Calculated properties

Q: What does PET-OMat-S (machine-learned potential) give for VNbC2 in Imma, orthorhombic?
A: The polycrystalline transverse sound velocity is 5.087 km s⁻¹ and the Debye temperature from elastic constants is 772.0 K.

Q: What does PBEsol give for Pb2SnTiO6 in P4mm, tetragonal (at 3 GPa)?
A: The cell volume per atom is 12.8 Å3/atom.

Task: estimate the PBEsol result for CuSbF4 in Cmmm, orthorhombic (at 4 GPa) (remark: doubtful).
Answer: density of states N(E) averaged over approximately EF ± 0.2 eV 0.480 states/eV per atom

Task: estimate the rigid-ion Morse (force field) result for MgCoO2 in Pmc21.
Answer: cell volume per atom 12.0 Å3/atom

Task: estimate the PBEsol result for Sr-åkermanite (Sr2MgSi2O7) in P-42_1m, tetragonal.
Answer: cell volume per atom 13.8 Å3/atom
Experiment gives it a volume of 13.81 Å³/atom (293 K, diffraction).

Task: estimate the PBE0@PBE result for TaNbS5 in Pmm2, orthorhombic.
Answer: calculated Eg (direct) 2.596 eV

Q: What does LDA+U give for CsFeBr4 in P4/mmm, tetragonal?
A: The largest local spin magnetic moment μ_spin is 3.823 Bohr magnetons.

Q: What does PBEsol give for defect chalcopyrite HgAl2Te4 (at 2 GPa)?
A: The a is 5.995 Å, the unit-cell parameter c is 11.63 Å, the crystallographic density Dx is 6.080 g/cm3, the avg. NN distance rNN is 2.635 Å, the shortest bond length from Te to its first coordination sphere is 2.607 Å and the longest Te–neighbour distance in the first coordination sphere is 2.786 Å.
Measurements on HgAl2Te4 (chalcopyrite type, tetragonal, I-4) at ambient pressure find a density of 5.79 g/cm³. Measurements on HgAl2Te4 (defect chalcopyrite (uncertain), I-4) at ambient pressure find a = 6.004, c = 12.11 Å (298 K).